When GeO₂ (Pna2₁, no. 33) (+0.5% uniaxial deformation along [100]) is calculated with DFT (r2SCAN), the frequency of the lowest Γ-point optical mode (negative values denote imaginary frequencies) is 88.07 cm⁻¹, the average electronic part of the relative permittivity is 2.682 and the polarization-averaged long-wavelength refractive index is 1.638. When unstrained GeO2 (P42/mnm) is measured, the electronic permittivity is 4.1 (in the basal plane). When unstrained GeO2 (quartz, P3121) is measured, the refractive index is 1.735.